crystal & symmetry & case & method & result & measured \\
\hline
GeSiC2 & R3m & - & PBEsol & ρ 4.667 g/cc; mean nearest-neighbor separation 1.904 Å; lattice constant a 3.154 Å; length of lattice vector c 15.46 Å; average distance from the Ge site to its 4 nearest neighbors 1.957 Å & - \\
Al2B4N5Sb & Amm2 & - & PBE+D3(BJ) & ρ 3.029 g/cc; mean nearest-neighbor separation 1.524 Å; lattice constant a 6.202 Å; lattice parameter b 8.123 Å; length of lattice vector c 6.290 Å; average distance from the Sb site to its 3 nearest neighbors 2.444 Å & - \\
SiO2 & Fd-3m & uniaxial strain ε = -1.2% along [001] & PBE & ρ 1.923 g/cc; mean nearest-neighbor separation 1.615 Å; distance from oxygen to the closest atom in its first coordination shell 1.615 Å; maximum first-shell O–neighbour separation r_max 1.615 Å; mean transverse normal strain 0.488 % & unstrained SiO2 (β-cristobalite (high), Fd-3m): density = 2.2 g/cm³ (high-temperature phase) \\
W4GaAlC2 & P-6m2 & - & PBEsol & ρ 13.57 g/cc; mean nearest-neighbor separation 2.275 Å; lattice constant a 3.001 Å; length of lattice vector c 13.43 Å; average distance from the W site to its 3 nearest neighbors 2.113 Å & - \\
Ta4Pb4C5Ge3 & P3m1 & - & rev-vdW-DF2 & ρ 9.585 g/cc; mean nearest-neighbor separation 2.328 Å; lattice constant a 3.624 Å; length of lattice vector c 27.88 Å; average distance from the Ta site to its 4 nearest neighbors 2.322 Å & - \\
V2SiGe3 & Amm2 & - & PBE & ρ 6.688 g/cc; mean nearest-neighbor separation 2.634 Å; lattice constant a 4.598 Å; lattice parameter b 4.601 Å; length of lattice vector c 8.167 Å; average distance from the V site to its 10 nearest neighbors 2.674 Å & - \\
ZnZrH6 & R-3m & - & PBEsol & ρ 5.100 g/cc; mean nearest-neighbor separation 1.873 Å; lattice constant a 3.337 Å; length of lattice vector c 16.48 Å; average distance from the Zn site to its 8 nearest neighbors 1.955 Å & - \\
CdNiO2 & Fd-3m & - & PBE & ρ 7.414 g/cc; mean nearest-neighbor separation 2.199 Å; lattice constant a 8.995 Å; average distance from the Cd site to its 6 nearest neighbors 2.364 Å & - \\
orthorhombic CaTiO3 & - & - & r2SCAN & ρ 4.026 g/cc; mean nearest-neighbor separation 2.036 Å; lattice constant a 5.461 Å; lattice parameter b 7.640 Å; length of lattice vector c 5.376 Å; average distance from the Ti site to its 6 nearest neighbors 1.961 Å & density = 4 g/cm³ (perovskite, approximate), a = 3.84 Å (perovskite, pseudocubic cell, true structure orthorhombic, on the paper's own axes) \\
tetragonal YOCl & - & - & PBEsol & ρ 4.750 g/cc; mean nearest-neighbor separation 2.489 Å; lattice constant a 3.864 Å; length of lattice vector c 6.574 Å; average distance from the Y site to its 4 nearest neighbors 2.228 Å & a = 3.903, c = 6.597 Å (PbFCl type) \\
KLiO8I2 & R-3m & - & PBEsol & ρ 3.705 g/cc; mean nearest-neighbor separation 1.904 Å; lattice constant a 5.811 Å; length of lattice vector c 19.67 Å; average distance from the Li site to its 6 nearest neighbors 2.353 Å & - \\
SiC & P-6m2 & - & PBEsol & ρ 3.721 g/cc; mean nearest-neighbor separation 2.081 Å; lattice constant a 2.837 Å; length of lattice vector c 2.567 Å; closest interatomic contact involving silicon 2.081 Å & SiC (4H, P63mc): density = 3.21 g/cm³ \\
Sn3HfZr2O9 & Cmmm & - & PBEsol & ρ 6.753 g/cc; mean nearest-neighbor separation 2.124 Å; lattice constant a 5.820 Å; lattice parameter b 17.93 Å; length of lattice vector c 4.058 Å; mean radius of the first coordination shell around the tin site 2.830 Å & - \\
AlBP2 & P-6m2 & - & PBE+D3(BJ) & ρ 2.123 g/cc; mean nearest-neighbor separation 2.094 Å; lattice constant a 3.626 Å; length of lattice vector c 6.852 Å; average distance from the P site to its 3 nearest neighbors 2.094 Å & - \\
InFeNiO4 & R3m & - & PBE & ρ 5.834 g/cc; mean nearest-neighbor separation 2.002 Å; lattice constant a 3.393 Å; length of lattice vector c 25.13 Å; average distance from the Ni site to its 5 nearest neighbors 2.023 Å & - \\
Hf2ZrNbSi4 & Pmm2 & - & r2SCAN & ρ 7.845 g/cc; mean nearest-neighbor separation 2.660 Å; lattice constant a 3.758 Å; lattice parameter b 7.538 Å; length of lattice vector c 4.882 Å; average distance from the Nb site to its 6 nearest neighbors 2.653 Å & - \\
ZnSiN2 & P-6m2 & - & r2SCAN+rVV10 & ρ 4.414 g/cc; mean nearest-neighbor separation 1.801 Å; lattice constant a 3.119 Å; length of lattice vector c 5.423 Å; average distance from the Si site to its 3 nearest neighbors 1.801 Å & - \\
LiHF2 & R-3m & - & PBEsol & ρ 2.270 g/cc; mean nearest-neighbor separation 1.361 Å; lattice constant a 2.975 Å; length of lattice vector c 13.15 Å; average distance from the Li site to its 6 nearest neighbors 2.013 Å & density = 2.22 g/cm³, a = 3.003, c = 13.186 Å (CsCl2I type) \\
Pb2NiWO6 & Fm-3m & uniaxial strain ε = -2% along [001] & r2SCAN & ρ 10.03 g/cc; mean nearest-neighbor separation 2.102 Å; distance from lead to the closest atom in its first coordination shell 2.792 Å; maximum first-shell Pb–neighbour separation r_max 2.829 Å; mean transverse normal strain 0.693 % & - \\
BaPb2Sn3O9 & P4/mmm & - & PBEsol & ρ 8.498 g/cc; mean nearest-neighbor separation 2.211 Å; lattice constant a 4.093 Å; length of lattice vector c 12.27 Å; average distance from the Pb site to its 12 nearest neighbors 2.888 Å & - \\
Sb4S3Se3 & P2/m & - & PBE+D3(BJ) & ρ 5.342 g/cc; mean nearest-neighbor separation 2.735 Å; lattice constant a 6.820 Å; lattice parameter b 3.940 Å; length of lattice vector c 9.488 Å; lattice angle β of the conventional cell 90.18 deg & - \\
MgZn5P & P4/mmm & - & PBEsol & ρ 5.704 g/cc; mean nearest-neighbor separation 2.602 Å; lattice constant a 3.857 Å; length of lattice vector c 7.477 Å; mean radius of the first coordination shell around the zinc site 2.697 Å & - \\
LaMnAg2 & P4/mmm & - & PBEsol & ρ 8.389 g/cc; mean nearest-neighbor separation 2.874 Å; lattice constant a 3.300 Å; length of lattice vector c 7.444 Å; average distance from the Ag site to its 13 nearest neighbors 3.085 Å & - \\
CrFePt2 & P4/mmm & - & PBEsol & ρ 15.36 g/cc; mean nearest-neighbor separation 2.662 Å; lattice constant a 3.799 Å; length of lattice vector c 3.730 Å; average distance from the Cr site to its 12 nearest neighbors 2.670 Å & - \\
WCr2B3 & C2/m & - & PBEsol & ρ 9.903 g/cc; mean nearest-neighbor separation 1.978 Å; lattice constant a 8.034 Å; lattice parameter b 3.010 Å; length of lattice vector c 8.883 Å; lattice angle β of the conventional cell 90.45 deg & - \\
Ge2SiC & P-6m2 & at 4 GPa & rev-vdW-DF2 & ρ 4.956 g/cc; mean nearest-neighbor separation 2.274 Å; distance from silicon to the closest atom in its first coordination shell 2.312 Å; maximum first-shell Si–neighbour separation r_max 2.312 Å; volume change -29.76 % & - \\
InTaO4 & P-4m2 & - & PBE & ρ 8.583 g/cc; mean nearest-neighbor separation 2.040 Å; lattice constant a 3.543 Å; length of lattice vector c 5.544 Å; average distance from the In site to its 4 nearest neighbors 2.111 Å & - \\
W3NbS5Se3 & P3m1 & - & rev-vdW-DF2 & ρ 7.495 g/cc; mean nearest-neighbor separation 2.474 Å; lattice constant a 3.252 Å; length of lattice vector c 25.19 Å; average distance from the Nb site to its 6 nearest neighbors 2.515 Å & - \\
Pb2CGe & P-4m2 & - & PBEsol & ρ 8.499 g/cc; mean nearest-neighbor separation 2.474 Å; lattice constant a 4.044 Å; length of lattice vector c 11.93 Å; mean radius of the first coordination shell around the lead site 2.462 Å & - \\
Fe7Ni & Im-3m & -3% uniaxial strain along [110] & PBE & ρ 8.166 g/cc; mean nearest-neighbor separation 2.435 Å; distance from iron to the closest atom in its first coordination shell 2.435 Å; maximum first-shell Fe–neighbour separation r_max 2.482 Å; mean transverse normal strain 0.985 % & - \\
AlB3P4 & C2/m & - & PBE+D3(BJ) & ρ 2.429 g/cc; mean nearest-neighbor separation 1.913 Å; lattice constant a 27.80 Å; lattice parameter b 3.173 Å; length of lattice vector c 5.682 Å; lattice angle β of the conventional cell 90.03 deg & - \\
β-Ge3N4 & P63/m & started as P63 & PBEsol & ρ 5.246 g/cc; mean nearest-neighbor separation 1.837 Å; lattice constant a 8.057 Å; length of lattice vector c 3.085 Å; closest interatomic contact involving germanium 1.835 Å & a = 8.032 Å (powder diffraction); Ge3N4 (hexagonal): density = 5.25 g/cm³ (powder, 298 K) \\